HfSSe [P21/m, #11], sheet, 1 layer / LDA / ionisation energy: 6.03 eV
γ-GaSe [R3m], sheet, 2 layers / vdW-DF-cx / ionisation energy: 5.39 eV [experiment: GaSe (phase not stated): ionisation energy 5.4 eV]
Sn2SSe [R-3m], (11-20) surface, 4.2 Å film / HSE / ionisation energy: 5.31 eV
tetragonal HfO2(100) surface, 14.4 Å film / r2SCAN+D3(BJ)-ATM / ionisation energy: 6.00 eV
WMoS4, sheet / GGA-PBEsol / ionisation energy: 5.86 eV
GeBiInTe4 [R3m], sheet, 1 layer / PBE+rVV10L (remark: doubtful) / ionisation energy: 5.02 eV
AsI3 [P-31m, #162], sheet, 4 layers / LDA / ionisation energy: 6.22 eV
CaF2 [Pnma], (010) surface, 3.6 Å film / GGA-PBE / ionisation energy: 9.14 eV [experiment: CaF2 (Fm-3m): ionisation energy 11.96 eV (printed as work function, Fermi energy plus half the gap)]
HgZnO2(11-20) surface [P3m1, #156], 8.3 Å film / PBE+D3 / ionisation energy: 5.89 eV
BiSeI(010) surface [Pnma, #62], 6.3 Å film / GGA-PBE / ionisation energy: 5.53 eV [experiment: BiSeI (Pnma): ionisation energy 6.3 eV (approximate, BiOI contamination on sample surface)]
Sc4AlGaN6(010) surface [C2/m, #12], 13.8 Å film / vdW-DF-cx / ionisation energy: 3.06 eV
In3AlP4(11-20) surface [P3m1, #156], 4.1 Å film / RPBE / ionisation energy: 5.43 eV
4H-SiC [P63mc], (10-10) surface, 10.7 Å film, hydrogen-capped / GGA-PBE / ionisation energy: 5.00 eV
AgAlS2(11-20) surface [P3m1, #156], 15.7 Å film / GGA-PBE / ionisation energy: 5.86 eV
InGaAs2, (100) film, about 12 Å thick ({11-20} on the underlying hexagonal axes), with Sb for the outermost As / r²SCAN / ionisation energy: 5.10 eV
CuPt-ordered InGaSb2 [R3m], (11-20) surface, 6.8 Å film / GGA-PBE / ionisation energy: 4.62 eV
Al2CO(11-20) surface [P-6m2, #187], 3.5 Å film / HSE06@PBE / ionisation energy: 6.13 eV
In2GaP3(100) surface [Imm2, #44], 6.1 Å film / GGA-PBEsol / ionisation energy: 5.25 eV
SnSeS [Imma], (110) surface, 5.3 Å film / GGA-PBE / ionisation energy: 5.64 eV
BiSbTe3 [R3m], sheet, 3 layers / HSE06@PBE (remark: doubtful) / ionisation energy: 4.86 eV
KCrS2 [R-3m], (11-20) surface, 7.2 Å film / GGA-PBEsol / ionisation energy: 3.26 eV
Cd2ZnS2Se(100) surface [I-4m2, #119], 6.1 Å film / TPSS / ionisation energy: 5.58 eV
SnSiO4(100) surface [I-4, #82], 10.5 Å film / HSE06@PBE / ionisation energy: 9.35 eV
ZnTiO2Cl2 [Pmm2], sheet, 1 layer / PBE+D3(BJ) (remark: doubtful) / ionisation energy: 7.41 eV
Li2FCl [P3m1], (11-20) surface, 14.2 Å film / r2SCAN0+D4 / ionisation energy: 8.96 eV
Sb4Se3Te3 [Pm, #6], sheet, 3 layers / r²SCAN (remark: doubtful) / ionisation energy: 5.28 eV
ScAl2N3(0001) surface [P-3m1, #164], 12.7 Å film / GGA-PBEsol / ionisation energy: 4.14 eV
Al2NP(11-20) surface [P3m1, #156], 7.0 Å film / r2SCAN+rVV10 / ionisation energy: 5.49 eV
Ga2SeS [P-3m1], sheet, 2 layers / HSE06@PBE / ionisation energy: 6.24 eV
Mg3BrCl5, sheet / r2SCAN+D3(BJ) / ionisation energy: 8.26 eV
Bi2SeTe2, sheet / GGA-PBEsol / ionisation energy: 5.43 eV
TiO2(B) [C2/m], (001) surface, 12.4 Å film / r²SCAN / ionisation energy: 7.22 eV [experiment: TiO2 (P42/mnm): ionisation energy 7.36 eV (single crystal, (001) face, photoelectron spectroscopy)]